compound & space group & case & method & remark & result & measured \\
\hline
In3Sn & Pm-3m & - & MS-B86bl & doubtful & near-Fermi-level density of states (DOS, window half-width ≈ 0.2 eV) 0.418 states/eV per atom; mean magnitude of the group velocity on the Fermi surface 11.43 10⁵ m/s & - \\
MgZnCd2Te4 & Cm & - & PBEsol+D3(BJ) & doubtful: it includes the strain energy of another functional's geometry & heat of formation -0.38 eV atom⁻¹ & - \\
ordered In0.25Ga0.75P0.25Sb0.75 & Amm2 & - & r2SCAN & without LO-TO splitting & ω_max(Γ) 287 cm⁻¹ & - \\
CoPt2Ni & P2/m & +1.2% biaxial strain parallel to (001) & EAM (force field) & - & wavenumber of the lowest-lying optical phonon at the Brillouin zone centre (negative if imaginary) 74.66 cm⁻¹ & - \\
ordered Sr2Sb0.5As0.5 & P4/mmm & - & r2SCAN & - & a-axis length 5.383 Å; lattice constant c 7.655 Å; ρ 4.096 g/cm³; mean NN distance 3.265 Å & - \\
KZn4Sb3 & P4/mmm & - & MACE-MPA-0 (machine-learned potential) & - & cell volume per atom 27.3 Å^3/atom & - \\
ordered ZnS0.5Se0.5 & I-42d & -1% biaxial strain parallel to (110) & r²SCAN+D4 & - & strain-induced change in total energy 1.789 meV per atom; mean biaxial stress (tension positive) -1.385 GPa & - \\
Mg2BN2Cl & C2/c & - & HSE06 & - & computed minimum vertical band gap 5.256 eV & - \\
Ag2B & Fm-3m & - & r2SCAN & - & near-Fermi-level density of states (DOS, window half-width ≈ 0.4 eV) 0.384 states/eV per atom & - \\
Cs2SiS3 & C2/m & - & optB88-vdW & - & heat of formation -1.36 eV atom⁻¹ & - \\
Li3TaO4 & C2/m & -2% biaxial strain parallel to (001) & DD-PBE0 & - & computed minimum vertical band gap 4.597 eV & unstrained Li3TaO4 (alloy, Fm-3m): smallest direct gap 4.95 eV (diffuse reflectance) \\
SrPbCd2O2S2 & P3m1 & - & rVV10 & without LO-TO splitting & ω_max(Γ) 489 cm⁻¹ & - \\
AlB3N4 & P-4m2 & +3% uniaxial strain along [110], other dimensions held & HSE06 & - & computed bandgap energy 4.65 eV & - \\
BaSr3AsSe2I & Pm & - & B3LYP & - & bulk modulus K 33 GPa & - \\
ScCuPtSn & F-43m & - & PBEsol & without LO-TO splitting & ω_max(Γ) 221 cm⁻¹ & - \\
rock-salt PbTe & - & +2.4% strain applied along the [111] axis & SG4 & - & computed minimum vertical band gap 0.587 eV & unstrained PbTe (rocksalt, Fm-3m): smallest direct gap 0.32 eV (300 K) \\
FePt & P4/mmm & at the lattice parameters of TaPt & PBEsol & - & near-Fermi-level density of states (DOS, window half-width ≈ 0.2 eV) 0.775 states/eV per atom; mean magnitude of the group velocity on the Fermi surface 4.590 10⁵ m/s; spin polarization ratio near the Fermi energy -47.67 %; largest single-site spin moment (m_max) 3.155 μ_B & FePt (P4/mmm): ordered moment 2.8 μB (for Fe, by neutron diffraction, on a bulk sample) \\
Sc3HfZr2Ni6 & C2/m & - & HSE06 & - & computed bandgap energy 0.00 eV & - \\
Sr2LaRuO6 & P-1 & - & MS-B86bl & not the ground state & cell volume per atom 15.1 Å^3/atom & - \\
Sc4PdPt3Zn2 & Cm & - & HISS & - & near-Fermi-level density of states (DOS, window half-width ≈ 0.4 eV) 0.431 states/eV per atom; mixing energy relative to Sc2Pd2Zn and Sc2Pt2Zn in the Immm structure -5.788 meV per atom & - \\
ordered In0.4Ga0.4Al0.2Sb & R3m & - & r2SCAN & without LO-TO splitting & ω_max(Γ) 316 cm⁻¹ & - \\
RbRhS2 & R-3m & - & r2SCAN & - & heat of formation -0.91 eV atom⁻¹ & - \\
MnCo2In3 & Cmmm & - & HSE06 & doubtful: the cell isn't fully relaxed & near-Fermi-level density of states (DOS, window half-width ≈ 0.2 eV) 0.311 states/eV per atom; spin polarization ratio near the Fermi energy -32.52 %; largest single-site spin moment (m_max) 4.059 μ_B & - \\
Yb6NbO12 & R-3 & - & MACE-MPA-0 (machine-learned potential) & - & bulk modulus K 78 GPa & - \\